Calculated properties

When CsInVCl6 (P312) is calculated with PBEsol (remark: not the ground state), the incompressibility is 18 GPa.
We ran PBEsol on HfRhCuZn (F-43m, no. 216) and found that its incompressibility is 168 GPa.
When Cs2PdH2 (Pnnm, no. 58) is calculated with PBEsol, the incompressibility is 12 GPa.
We ran AM05 on Ba3GeO (Pm-3m, no. 221) and found that its incompressibility is 41 GPa.
When L10 AuCu (P4/mmm, no. 123) is calculated with PET-OMat-S (machine-learned potential), the incompressibility is 139 GPa. In experiments on AuCu (alloy, Fm-3m), the bulk modulus is 163 GPa ((C11+2C12)/3 from measured elastic constants).
We ran PET-OMat-S (machine-learned potential) on Nb2Mo3Si10 (Fmmm, no. 69) and found that its incompressibility is 186 GPa.
When K2Li4SbAs (Pmm2, no. 25) is calculated with MACE-MPA-0 (machine-learned potential), the incompressibility is 21 GPa.
When VNi4Al (C2/m, no. 12) is calculated with r²SCAN, the incompressibility is 210 GPa.
When ZrO2I2 (P-1) is calculated with SevenNet-l3i5+D3(BJ) (machine-learned potential), the incompressibility is 21 GPa.
We ran PET-OMat-S (machine-learned potential) on MnFeIr4Ga8 (C2/m, no. 12) and found that its incompressibility is 142 GPa.
We ran PET-OMat-S (machine-learned potential) on CaIr2SiGe (I4mm, no. 107) and found that its incompressibility is 127 GPa.
We ran PBEsol on CaZnGe2N4 (I-4, no. 82) and found that its incompressibility is 138 GPa.
We ran PET-OMat-S (machine-learned potential) on Cd4Hg4TeS7 (P1, no. 1) and found that its incompressibility is 48 GPa.
When Mn2Ga3 (P4/m, no. 83) is calculated with PBEsol, the incompressibility is 129 GPa.
We ran PET-OMat-S+D3(BJ) (machine-learned potential) on In3As2P (Cmc21, no. 36) and found that its incompressibility is 56 GPa.
When Ti3Ir2In3 (P-62m, no. 189) is calculated with PBEsol, the incompressibility is 153 GPa.
When Ta2Mo4C5 (P1, no. 1) is calculated with PET-MAD-S 1.6 (machine-learned potential), the incompressibility is 206 GPa.
When ScTi2N2 (Immm, no. 71) is calculated with PET-MAD-S 1.6 (machine-learned potential), the incompressibility is 171 GPa.
When AgZn2GaTe4 (Pm, no. 6) is calculated with r²SCAN, the incompressibility is 45 GPa.
We ran PBEsol on Ca3W2N6 (I4/mmm, no. 139) and found that its incompressibility is 150 GPa.
When Hf2TaNi (P4/mmm) is calculated with PBEsol, the incompressibility is 159 GPa.
We ran MACE-MPA-0+D3(BJ) (machine-learned potential) on Hf2SnGeO8 (I-4m2, no. 119) and found that its incompressibility is 200 GPa.
We ran HSE06 on K2TeBr4 (I4/mmm, no. 139) and found that its incompressibility is 9 GPa.
We ran SevenNet-l3i5 (machine-learned potential) on CoAl3 (P-3m1, no. 164) and found that its incompressibility is 109 GPa.